First-principles data

compound & symmetry & case & theory & remark & result & lab value \\
\hline
Sn2GePb5 & Pm & - & PET-MAD-S 1.6 (machine-learned potential) & - & volume 37.5 Å³ per atom & - \\
CsRbLiAlH$_6$ & P3m1, No. 156 & - & WC & - & computed band-gap energy 2.46 eV & - \\
NbRu2Al & Fm-3m & -1.6% uniaxial strain along [001] & SevenNet-0 (machine-learned potential) & - & volume 14.9 Å³ per atom & unstrained NbRu2Al (Fm-3m): volume 14.43 Å³/atom (diffraction) \\
Li$_2$CaOSe & P4/mmm, No. 123 & - & r2SCAN+D4 & - & enthalpy of formation -2.11 eV/atom & - \\
RbK2NbO4 & I-42m & - & DFT-HSE06 & - & computed lowest direct band-gap energy E$_{dir}$ 5.163 eV & - \\
CuSi$_2$ & Fm$\bar{3}$m, No. 225 & - & DFT-HSE06 & - & enthalpy of formation 0.31 eV/atom & - \\
Y4As3Sb & Cmmm & on the lattice of Sc4As3Sb & DFT-PBEsol & - & ⟨d$_{NN}$⟩ 2.727 Å; mean Y-site bond distance (CN = 6) 2.759 Å & - \\
In$_2$SnGeS$_4$ & P2/m, No. 10 & - & DFT-PBEsol & - & Debye temperature (elastic) 255.5 K & - \\
Ba$_2$AgCu & R3m, No. 160 & -3% biaxial strain parallel to (11$\bar{2}$0) & DFT-r2SCAN & without LO-TO splitting & highest optical phonon frequency at Γ 149 cm-1 & - \\
LaPtTe & P$\bar{6}$m2, No. 187 & - & PET-OMat-S (machine-learned potential) & - & enthalpy of formation -1.16 eV/atom & - \\
OsSi$_4$P$_4$ & P1, No. 1 & -3% [010] uniaxial strain & DFT-PBEsol & - & E$_{strain}$ 10.10 meV atom⁻¹; uniaxial tensile stress (negative in compression) -6.405 GPa & - \\
TiMo$_7$ & P4/mmm, No. 123 & -3% biaxial strain parallel to (001) & DFT-HSE06 & - & lowest optical-branch frequency at the BZ center (negative for an imaginary mode) 159.6 cm-1 & - \\
SnGe$_4$SSe$_4$ & R3m, No. 160 & - & SevenNet-l3i5 (machine-learned potential) & - & bulk modulus B$_0$ 33 GPa & - \\
TaPt & Pmma, No. 51 & +2% [001] uniaxial strain & DFT-r2SCAN & - & density of states within about 0.2 eV of the Fermi energy 0.802 states/eV per atom; Fermi velocity averaged over the Fermi surface 3.932 10⁵ m/s; E$_{strain}$ 6.720 meV atom⁻¹; uniaxial tensile stress (negative in compression) 6.434 GPa & - \\
ordered In$_{0.8}$Al$_{0.2}$Sb & I$\bar{4}$m2, No. 119 & - & DFT-HSE06 & - & computed lowest direct band-gap energy E$_{dir}$ 0.635 eV & - \\
Cs$_2$PbBrI$_3$ & Immm, No. 71 & +1.6% biaxial strain parallel to (001) & DFT-r2SCAN & - & unit-cell edge length a 6.029 Å; unit-cell parameter b 6.359 Å; c 19.34 Å; mass density 4.182 g/cm^3; ⟨d$_{NN}$⟩ 3.325 Å; shortest Br nearest-neighbour distance 3.014 Å & - \\
Hf$_2$MoPt & Fm$\bar{3}$m, No. 225 & - & DFT-PBEsol & - & volume 17.4 Å³ per atom & - \\
HgRh2O4 & Fd-3m & - & DFT-PBEsol & - & harmonic mean of the directional hole effective masses 2.954 m₀; Hill shear modulus 36.29 GPa; Hill Young's modulus E$_H$ 101.9 GPa; single-crystal elastic constant C11 212.8 GPa; single-crystal elastic constant C12 157.1 GPa & - \\
Sb$_3$AlSe$_2$S$_2$Te$_2$ & Cm, No. 8 & - & r2SCAN+D3(BJ) & - & lowest optical-branch frequency at the BZ center (negative for an imaginary mode) 38.32 cm-1 & - \\
wurtzite MgSe & - & +3.6% biaxial strain parallel to (11$\bar{2}$0) & DFT-PBEsol & - & lowest optical-branch frequency at the BZ center (negative for an imaginary mode) 53.76 cm-1; mean κ$_{lat}$ (T = 300 K) 17.85 W/(m·K); lattice thermal conductivity κ$_⊥$ (normal to c) at 300 K 17.37 W/(m·K); κ$_{ph}$ ∥ c at 300 K 18.81 W/(m·K); mean phonon thermal conductivity κ$_{ph}$ at 300 K, excluding phonon-isotope scattering 19.22 W/(m·K) & - \\
CsTl$_2$I$_3$ & P$\bar{3}$m1, No. 164 & - & PBEsol0 & - & computed band-gap energy 3.78 eV & - \\
Mn$_2$GaB$_6$ & R$\bar{3}$m, No. 166 & - & DFT-PBEsol & - & net spin moment 0.54 μB per atom & - \\
RbNa2SbO4 & I-42m & - & DFT-PBEsol & - & computed lowest direct band-gap energy E$_{dir}$ 2.770 eV & - \\
orthorhombic Cu$_2$GeSe$_3$ & - & +0.5% biaxial strain parallel to (010) & DFT-PBEsol & - & lowest optical-branch frequency at the BZ center (negative for an imaginary mode) 52.66 cm-1 & - \\
LaAlGe & I4$_1$md, No. 109 & - & DFT-HSE06 & - & volume 23.3 Å³ per atom & volume 23.23 Å³/atom (diffraction) \\
CoSnCl$_5$F & P1, No. 1 & under an applied pressure of 2 GPa & DFT-r2SCAN & - & volume 20.4 Å³ per atom & - \\
MoMn$_2$Pt & C2/m, No. 12 & - & DFT-PBEsol & - & density of states within about 0.4 eV of the Fermi energy 0.912 states/eV per atom; spin polarization near the Fermi level -22.70 %; largest atomic spin magnetic moment 1.199 μB & - \\
TiPtSi & F$\bar{4}$3m, No. 216 & +0.5% biaxial strain parallel to (001) & DFT-r2SCAN & - & E$_{strain}$ 0.531 meV atom⁻¹; average of the two in-plane principal stresses (tension taken as positive) 1.143 GPa & - \\
W3Al4 & I4/mmm & - & SevenNet-0 (machine-learned potential) & - & single-crystal elastic constant C44 43.21 GPa; Poisson's ratio (Hill) 0.418 & - \\
K$_2$SeO$_4$ & I4/mmm, No. 139 & - & DFT-r2SCAN & - & volume 13.5 Å³ per atom & K2SeO4 (Pnma): volume 17.19 Å³/atom (diffraction) \\
NiCuAl2 & P4/mmm & on the lattice of NiPtAl2 & DFT-r2SCAN & - & computed band-gap energy 0.00 eV & - \\
SrPbTeO$_6$ & P312, No. 149 & - & optB86b-vdW & - & computed lowest direct band-gap energy E$_{dir}$ 1.813 eV & - \\